{"formula": "ScBeCH", "sg": "R-3m", "xc": "rev-vdW-DF2", "volume [Å³/atom]": 9.1}
{"formula": "AlAsGe2", "sg": "I-42d", "xc": "hybrid DFT (HSE06)", "volume [Å³/atom]": 23.7}
{"formula": "Al3Rh4Zn", "sg": "Im-3m", "xc": "DFT (r2SCAN)", "volume [Å³/atom]": 13.2}
{"formula": "ordered Mg0.5Cd0.5Te", "sg": "I-42d", "xc": "r2SCAN+rVV10", "volume [Å³/atom]": 34.0}
{"formula": "CCaLu3O3", "sg": "Pmmm", "xc": "DFT (r2SCAN)", "volume [Å³/atom]": 13.6}
{"formula": "dicobalt arsenide", "sg": "Amm2", "xc": "DFT (r2SCAN)", "volume [Å³/atom]": 12.1, "experiment": "Co2As (P-62m): volume = 12.40 Å³/atom (diffraction)"}
{"formula": "Fe2Al2SiB6", "sg": "Cmmm", "xc": "DFT-PBEsol", "volume [Å³/atom]": 8.4}
{"formula": "trizinc diarsenide", "sg": "P-421m", "xc": "DFT (r2SCAN)", "volume [Å³/atom]": 19.4, "experiment": "Zn3As2 (Pn-3m): volume = 19.61 Å³/atom (diffraction)"}
{"formula": "Br2HLa", "sg": "R3m", "xc": "vdW-DF-cx", "volume [Å³/atom]": 25.2}
{"formula": "GaSi2PO2N4", "sg": "I-42d", "xc": "DFT (r2SCAN)", "volume [Å³/atom]": 11.1}
{"formula": "stannic pyrophosphate", "sg": "P21/c", "xc": "hybrid DFT (HSE06)", "volume [Å³/atom]": 13.3, "experiment": "SnP2O7 (Pa-3): volume = 14.04 Å³/atom (diffraction)"}
{"formula": "COsSb2Th4", "sg": "P-3m1", "xc": "DFT (r2SCAN)", "volume [Å³/atom]": 27.2}
{"formula": "SbSe2Tl", "sg": "P21/m", "xc": "r2SCAN+rVV10", "volume [Å³/atom]": 28.1, "experiment": "SbSe2Tl (Cmmm): volume = 28.21 Å³/atom (diffraction)"}
{"formula": "hexagonal silver nickel oxide", "sg": "P63/mmc", "xc": "DFT (r2SCAN)", "volume [Å³/atom]": 11.3, "experiment": "AgNiO2 (R-3m): volume = 11.45 Å³/atom (diffraction)"}
{"formula": "lead chloroiodide", "sg": "Pnma", "xc": "rev-vdW-DF2", "volume [Å³/atom]": 30.2}
{"formula": "B1 scandium(III) nitride", "xc": "hybrid DFT (HSE06)", "volume [Å³/atom]": 11.3, "experiment": "volume = 10.94 Å³/atom (diffraction)"}
{"formula": "LiO3Y2", "sg": "Immm", "xc": "DFT (r2SCAN)", "volume [Å³/atom]": 11.9}
{"formula": "Ga2Se5", "sg": "Pnnm", "xc": "r2SCANh", "volume [Å³/atom]": 25.9}
{"formula": "orthorhombic perovskite sodium magnesium hydride", "xc": "HSE06+D3", "volume [Å³/atom]": 10.5, "experiment": "volume = 11.39 Å³/atom (diffraction)"}
{"formula": "BeO5Si2", "sg": "Pnma", "xc": "DFT (r2SCAN)", "volume [Å³/atom]": 8.9}
{"formula": "strontium aluminum tantalate", "sg": "R-3m", "xc": "hybrid DFT (HSE06)", "volume [Å³/atom]": 11.9}
{"formula": "CuNb5O10Sr2", "sg": "Pma2", "xc": "DFT (r2SCAN)", "volume [Å³/atom]": 13.0}
{"formula": "Sn3GeO8", "sg": "Immm", "xc": "DFT (r2SCAN)", "volume [Å³/atom]": 11.4}
{"formula": "Cu2O3Pt", "sg": "Cccm", "xc": "r2SCAN+U", "volume [Å³/atom]": 11.5}